wurtsalt ZnZrN2 (P3m1, trigonal) / r²SCAN / conduction-band density of states effective mass: 9.04 m₀ / electron effective mass in the lightest direction: 0.97 m₀ / largest principal value of the conduction-band effective mass tensor: 12.34 m₀ / energy separation to the next conduction band at the CBM: 2.24 eV / valence-band DOS effective mass: 1.22 m₀ / effective hole mass mh* along the direction of smallest mass: 0.46 m₀
KNa2Ni2N2 (P4/mbm, tetragonal) / r²SCAN+rVV10 / heat of formation: -0.20 eV/atom
BaAcTl2 (Amm2, orthorhombic), spin-unpolarized / r²SCAN / density ρ: 8.25 g/cm³ / cohesive energy: 2.91 eV/atom / DOS at the Fermi level: 0.748 per eV per atom
Sr2Ca2Pd (P4/mmm, tetragonal) / r²SCAN / heat of formation: -0.29 eV/atom
Zn2SiO4 (I-4, tetragonal) / r²SCAN / net magnetization: 0.00 μ_B/atom
Rb2HfPdAs2 (P-4m2, tetragonal) / r²SCAN+rVV10 / heat of formation: -0.78 eV/atom
Sr3BiBr3 (Pm-3m) / DD-r²SCANH with spin-orbit coupling / excess of the smallest direct bandgap over the fundamental bandgap at the DD-r2SCANH level: 0.00 eV
InGeTe3 (R-3, rhombohedral) / HSE / theoretical band gap Eg: 1.15 eV
Na2HfSe3 (C2/c, monoclinic) / r²SCAN+rVV10 / atomic volume: 23.3 Å³/atom
TaBe2B2 (I4/mmm, tetragonal), compare: mixture / GGA-PBE / PBE-optimized volume: 8.66 Å³/atom / formation energy (DFT-PBE): -0.407 eV/atom
ScAl2Se3Br2 (P-3m1, trigonal) / r²SCAN+D4 / heat of formation: -1.34 eV/atom
BaLaIn2 (Cmmm, orthorhombic) / linear response in PBEsol / λep: 0.59
TlBaScBr6 (P-1, triclinic) / HSE / theoretical band gap Eg: 4.07 eV
BeB2C (R-3m, rhombohedral) / r²SCAN / net magnetization: 0.00 μ_B/atom
ScInS2 (R-3m, rhombohedral) / r²SCAN / electron band mass: 0.89 m₀
Ti2O3(CNO)2 (C2/m, monoclinic) / r²SCAN+rVV10 (remark: without LO-TO splitting) / ω_max(Γ): 2265 cm^-1
Na2SeO4 (Fddd, orthorhombic) / HSE / theoretical min. direct gap: 5.77 eV
ordered Hg0.5Cd0.5Se (P3m1, trigonal) / r²SCAN / heat of formation: -0.50 eV/atom
ordered Rb0.5K0.5Cu2Si (P-6m2, hexagonal) / phonons alone in PBEsol, at 300 K / electron mean free path at 300 K: 8.2 nm
ThSbTe (P4/nmm, tetragonal) / r²SCAN, from the optical spectrum / Drude plasma frequency: 4.23 eV
Na2ZrHg3 (P4/mmm, tetragonal) / r²SCAN / heat of formation: -0.19 eV/atom
HfNiP (P-6m2, hexagonal) / r²SCAN / atomic volume: 14.3 Å³/atom
Sn2O3 (Pmn21, orthorhombic) / LDA, of the electrons alone / refractive index (RI): 2.518 / birefringence: 0.349
SnO (C2/c, monoclinic) / HSE / theoretical min. direct gap: 1.55 eV; vs experiment: SnO (P4/nmm): smallest direct gap 2.5 eV
Ba2ZnGeSi2 (Imm2, orthorhombic) / PET-OMAD, harmonic (on a structure that the potential relaxed and DFT didn't) / lowest Γ-point optical phonon frequency from a machine-learned potential (negative if imaginary): 28 cm^-1 / MLIP highest zone-center phonon frequency without the non-analytical correction: 371 cm^-1 / lowest vibrational wavenumber among modes that double the unit cell (machine-learned force field, negative when imaginary): 12 cm^-1 / largest imaginary phonon frequency from a machine-learning potential (given as negative, 0 if none): 0 cm^-1 / phonon ω_max (MLIP): 371 cm^-1 / ⟨ωph⟩ (ML potential): 145 cm^-1
MoO2Cl2·H2O (Pmn21) / r²SCAN / atomic volume: 15.7 Å³/atom; vs experiment: volume 15.51 Å³/atom (diffraction)
SrPb2As2 (P-3m1, trigonal) / HSE / HSE06 band gap: 0.16 eV
LaAuCd (P-62m) / r²SCAN+rVV10, from the Fermi surface / mean intraband plasma frequency: 3.71 eV
Rb2CuVS4 (Fddd, orthorhombic) / r²SCAN+rVV10 / density ρ: 3.31 g/cm³ / cohesive energy: 4.09 eV/atom
ordered Ga0.5Al0.5Cl2 (Pnna, orthorhombic) / HSE / theoretical band gap Eg: 5.25 eV
YPd5Al2 (I4/mmm, tetragonal) / r²SCAN / heat of formation: -0.96 eV/atom
KAlF4 (R-3m, rhombohedral), spin-unpolarized / r²SCAN / density ρ: 2.48 g/cm³ / cohesive energy: 4.87 eV/atom